Calculations on Cs6OS2 (No. 164) with r2SCAN+D3(BJ) yield a volume of 35.8 Å³/atom.

With PBEsol, we obtain for SrCo2Ge2 (I4/mmm) a formation energy of -0.47 eV/atom.

With PBEsol, we obtain for CdMg3S2Te2 (Pm) (remark: doubtful) a static dielectric constant of 8.5.

With LDA, we obtain for Bi2Se3 (No. 164) a volume of 28.0 Å³/atom. Experimentally, Bi2Se3 (R-3m) has a volume of 28.38 Å³/atom (diffraction).

Calculations on W2Mo2Te5Se3 (No. 6) with rVV10 yield a formation energy of -0.22 eV/atom.

With PET-OMAD-S (machine-learned potential), we obtain for In4Ga2Sb3As3 (No. 156) a formation energy of -0.12 eV/atom.

Calculations on SrAuSF (No. 129) with PET-MAD-S 1.6 (machine-learned potential) yield a lowest optical phonon at the zone centre (negative if imaginary) of -89.23 cm⁻¹.

Calculations on LiTiRhPb (F-43m) with r2SCAN yield a density of 9.438 g/cm³, a mean distance to the nearest neighbour of 2.752 Å, a lattice constant a of 6.356 Å and a mean distance from the Ti site to its 8 nearest neighbours of 2.752 Å.

Calculations on InAl2GaAs2Sb2 (No. 6) ((010) plane strained biaxially by +1.5%) with PBEsol (remark: without LO-TO splitting) yield a highest zone-center phonon of 338 cm-1.

Calculations on YPd2Al (P63/mmc) (+1.12% shear strain between [11-20] and [1-100]) with PBEsol yield a density of states within about 0.2 eV of the Fermi level of 0.560 states/eV per atom, an energy relative to the unstrained cell of 0.273 meV/atom and a shear stress of 0.424 GPa.

Calculations on MgCd2ZnS2O2 (No. 6) with MACE-MPA-0 (machine-learned potential) yield a volume of 18.7 Å³/atom.

Calculations on InAl5 (No. 123) with r2SCAN yield a density of states within about 0.2 eV of the Fermi level of 0.405 states/eV per atom, a Drude plasma energy (mean over directions) of 11.61 eV, a Drude plasma energy (in the basal plane) of 11.94 eV, a Drude plasma energy (along c) of 10.93 eV, a resistivity times mean free path, ρλ (mean over directions) of 5.682 10⁻¹⁶ Ω m² and a resistivity times mean free path, ρλ (in the basal plane) of 5.374 10⁻¹⁶ Ω m².

Calculations on LaIrNi (No. 74) with r2SCAN yield a density of states within about 0.2 eV of the Fermi level of 0.658 states/eV per atom, a Drude plasma energy (mean over directions) of 3.475 eV and a resistivity times mean free path, ρλ (mean over directions) of 14.85 10⁻¹⁶ Ω m².

Calculations on SrCaPb2TeSe3 (No. 6) with PBEsol yield a volume of 29.6 Å³/atom.

With PBEsol, we obtain for Y2AgSn (No. 225) (remark: without LO-TO splitting) a highest zone-center phonon of 155 cm-1.

With HSE12s, we obtain for Ru2NiAl3 (No. 123) a density of states within about 0.2 eV of the Fermi level of 0.271 states/eV per atom.

Calculations on InGeTe2 (No. 166) (+0.5% strain applied along the [1-100] axis) with r2SCAN yield a calculated band gap of 0.00 eV.

With HSE06, we obtain for Ga2Al2BAs5 (No. 160) a calculated smallest direct gap of 0.831 eV and a hole mass (harmonic mean over directions) of 0.183 m_e.

Calculations on BeO2 (No. 205) (+2% (001) biaxial strain, out-of-plane dimension fixed) with PBEsol yield a static dielectric constant of 17.5.

Calculations on Rb2CdGeSe4 (I-42m) with optB88-vdW yield a volume of 29.7 Å³/atom.

With SCAN+rVV10, we obtain for In2PSb (No. 8) a volume of 29.5 Å³/atom.

Calculations on HfRu2Si2 (No. 139) (constrained to the HfNi2Si2 lattice) with r2SCAN yield a resistivity from phonons at 300 K (in the basal plane) of 17.57 μΩ cm, a resistivity from phonons at 300 K (along c) of 12.03 μΩ cm, an electron-phonon coupling constant λ of 0.528 and an electrons' mean free path at 300 K of 5.743 nm.

With HISS, we obtain for SrGa3Si (No. 107) a lowest optical phonon at the zone centre (negative if imaginary) of 92.07 cm⁻¹.

With PBEsol, we obtain for Mn3SnGe2 (No. 191) a density of states within about 0.2 eV of the Fermi level of 0.490 states/eV per atom, a spin polarisation near the Fermi level of -14.50 %, a shear modulus (Hill average) of 88.51 GPa, a Young's modulus (Hill average) of 220.1 GPa, an elastic constant C11 of 281.4 GPa and an elastic constant C12 of 93.57 GPa.

With PET-OMAD-S (machine-learned potential), we obtain for BaSrMo2O8 (No. 6) a volume of 16.2 Å³/atom.

Calculations on Cd2In3GaO8 (No. 166) with HISS yield a calculated smallest direct gap of 3.530 eV.

Calculations on Rh2CuGa (No. 225) with PBEsol yield a volume of 12.9 Å³/atom.

Calculations on zinc blende SiGe (at 6 gigapascals) with r2SCAN yield a volume of 20.0 Å³/atom.

With r2SCAN, we obtain for Cd6TeS4Se (No. 8) a lattice constant a of 7.385 Å, a lattice constant b of 12.81 Å, a lattice constant c of 6.950 Å, a density of 5.098 g/cm³, a mean distance to the nearest neighbour of 2.579 Å and a β of the conventional cell of 90.00 °.

With PBEsol, we obtain for ZrTaTiSi6 (No. 3) a resistivity at 300 K of 13.8 μΩ cm.

With LDA, we obtain for TaV2 (No. 139) a density of states within about 0.2 eV of the Fermi level of 1.356 states/eV per atom and a mean Fermi velocity of 3.755 10⁵ m/s.

Calculations on CdSnTeO6 (No. 149) with HSE06 (remark: without LO-TO splitting) yield a highest zone-center phonon of 708 cm-1.